{"formula": "hexagonal ScRh3B4", "sg": "P63/m, No. 176", "case": "neutral scandium vacancy defect (VSc), 32-atom cell, from the pure elements", "xc": "HSE", "remark": "doubtful: it includes the strain energy of another functional's geometry", "formation energy E_f [eV]": 5.05}
{"formula": "GaAl2N2P", "sg": "P3m1", "xc": "r2SCAN+D3(BJ)", "electronic density of states near the Fermi level (within about 0.2 eV) [states/eV per atom]": 0.061}
{"formula": "tetragonal ZrCuAl2", "sg": "P4/mmm, No. 123", "case": "neutral zirconium on the copper site (ZrCu), 32-atom cell, from the pure elements", "xc": "HSE", "remark": "doubtful: it includes the strain energy of another functional's geometry", "formation energy E_f [eV]": 0.79}
{"formula": "tetragonal Ba2ZrTiO6", "sg": "P4mm, No. 99", "case": "neutral zirconium self-interstitial (Zr_i), 30-atom cell", "xc": "r²SCAN", "calculated width of the largest electronic gap close to E_F [eV]": 2.096, "calculated electronic gap between occupied and empty levels [eV]": 0.104, "experiment": "undoped Ba2ZrTiO6 (alloy, Pm-3m): band gap 3.3 eV (diffuse reflectance)"}
{"formula": "YbBr2", "sg": "Pnnm", "case": "(010) surface, 10.1 Å film", "xc": "sX-LDA", "remark": "4f levels left out", "calculated minimum vertical band gap [eV]": 5.119}
{"formula": "rhombohedral Ta2NbP3(10-10) slab", "sg": "R32, No. 155", "case": "6.6 Å film", "xc": "r2SCAN+SOC", "remark": "doubtful: it includes the strain energy of another functional's geometry", "surface energy γ [J/m2]": 2.57}
{"formula": "Mg2BiO4", "sg": "I41/amd", "case": "neutral Mg vacancy, 28-atom cell", "xc": "HSEsol", "remark": "doubtful: the run may have ended in a false, metastable or unconverged electronic or spin state", "electronic density of states near the Fermi level (within about 0.4 eV) [states/eV per atom]": 0.131}
{"formula": "hexagonal Ir2B3", "sg": "P63/mmc, No. 194", "xc": "PET-OMat-S (machine-learned potential)", "minimum optical phonon frequency ω_min at the Γ point (imaginary modes negative) [cm-1]": 69.13}
{"formula": "Au4Ag3Al", "sg": "P4/mmm", "case": "neutral Ag-on-Au antisite (13-fold site), 32-atom cell", "xc": "r²SCAN", "average outward breathing displacement of the defect's nearest neighbours [angstrom]": 0.002, "maximum host-atom displacement [angstrom]": 0.060}
{"formula": "monoclinic Cd4HgSeTe4(010) slab", "sg": "Cm, No. 8", "case": "9.1 Å film", "xc": "GGA-PBEsol", "surface energy γ [J/m2]": 0.25}
{"formula": "rhombohedral Ba2AgO6I", "sg": "R-3, No. 148", "case": "neutral silver on the iodine site (AgI), 40-atom cell", "xc": "GGA-PBEsol", "remark": "doubtful: the moment doesn't fit the electron count, so bands are partly filled on this k-mesh", "total magnetization of the cell [μB]": 1.806, "largest on-site spin moment [μB]": 0.132}
{"formula": "rhombohedral Ti5Ta3C4", "sg": "R3m, No. 160", "case": "scandium replacing titanium (ScTi) (site 1 of 3), 1 in 20", "xc": "r²SCAN", "remark": "doubtful", "ΔE_sub [eV]": 0.40}
{"formula": "monoclinic InGa2P2Sb", "sg": "Cm, No. 8", "case": "neutral gallium vacancy defect (VGa) (next to 2 P and 2 Sb), 36-atom cell", "xc": "EV93", "remark": "doubtful", "total magnetization of the cell [μB]": 0.249, "largest on-site spin moment [μB]": 0.049}
{"formula": "tetragonal Ti2WRu(110) slab", "sg": "P4/mmm, No. 123", "case": "8.7 Å film", "xc": "r2SCAN+SOC", "surface energy γ [J/m2]": 2.81}
{"formula": "orthorhombic La3Pt3InSn2", "sg": "Amm2, No. 38", "xc": "HSE", "electronic density of states near the Fermi level (within about 0.4 eV) [states/eV per atom]": 0.314}
{"formula": "triclinic Sb2SnTe5", "sg": "P1, No. 1", "xc": "SCAN0", "calculated band gap [eV]": 1.88}
{"formula": "monoclinic Ga6AlP5As2", "sg": "Cm, No. 8", "case": "neutral arsenic vacancy defect (VAs) (site 2 of 2), 42-atom cell", "xc": "LDA", "remark": "doubtful", "total magnetization of the cell [μB]": 0.058, "largest on-site spin moment [μB]": 0.015}
{"formula": "trigonal Tl2Po", "sg": "P3, No. 143", "case": "antimony replacing polonium (SbPo) (site 1 of 3), 11.1% Sb", "xc": "LDA", "remark": "doubtful", "total magnetization of the cell [μB]": 0.000, "largest on-site spin moment [μB]": 0.000}
{"formula": "hexagonal Y2RuIn3", "sg": "P63/mmc, No. 194", "case": "neutral indium on the ruthenium site (InRu), 36-atom cell", "xc": "r²SCAN", "average outward breathing displacement of the defect's nearest neighbours [angstrom]": 0.137, "maximum host-atom displacement [angstrom]": 0.141}
{"formula": "monoclinic Co2Pt5Ni3", "sg": "C2/m, No. 12", "xc": "PBEsol+DMFT", "highest long-lived on-site d-electron moment in the paramagnetic (PM) phase [μB]": 1.361, "maximum instantaneous local moment of a d shell [μB]": 1.825, "quasiparticle mass enhancement 1/Z": 2.279}
{"formula": "trigonal HfZr2Co3(10-10) slab", "sg": "P-3m1, No. 164", "case": "7.7 Å film", "xc": "GGA-PBEsol", "surface energy γ [J/m2]": 2.01}
{"formula": "ZrTiIr2Co2Zn2", "sg": "P-4m2", "case": "Ta substituting for Zr, 1 in 4", "xc": "HSE", "electronic density of states near the Fermi level (within about 0.4 eV) [states/eV per atom]": 0.312}
{"formula": "hexagonal TaMnGe(10-10) slab", "sg": "P-62m, No. 189", "case": "5.6 Å film", "xc": "HSE12s", "remark": "doubtful: it includes the strain energy of another functional's geometry", "surface energy γ [J/m2]": 2.42}
{"formula": "VSnS2Se2", "sg": "Pm", "case": "sheet, 2 layers", "xc": "rev-vdW-DF2", "remark": "doubtful", "workfunction [eV]": 5.73}